1. NdB6 (neodymium hexaboride) in Pm-3m: DFT-PBE V/N 10.1 Å3/atom; vs expt.: volume = 10.05 Å³/atom (diffraction)
2. post-perovskite calcium iridate: r2SCAN+D3 elastic constant C33 371 GPa, elastic constant C44 71.0 GPa, elastic constant C66 84.5 GPa
3. LuFe2O4 in R-3m: RPBE (remark: in its own antiferromagnetic order) net magnetic moment μ 0.00 μB per atom; vs expt.: net moment = 0.414 μB/atom (a saturated moment, from the magnetisation)
4. alpha-beryllium bromide: r2SCANh cell length a 5.801 angstrom, cell parameter along the b axis 10.813 angstrom, c 5.554 angstrom; vs expt.: a = 5.569, b = 10.405, c = 5.543 Å (diffraction, on the paper's own axes)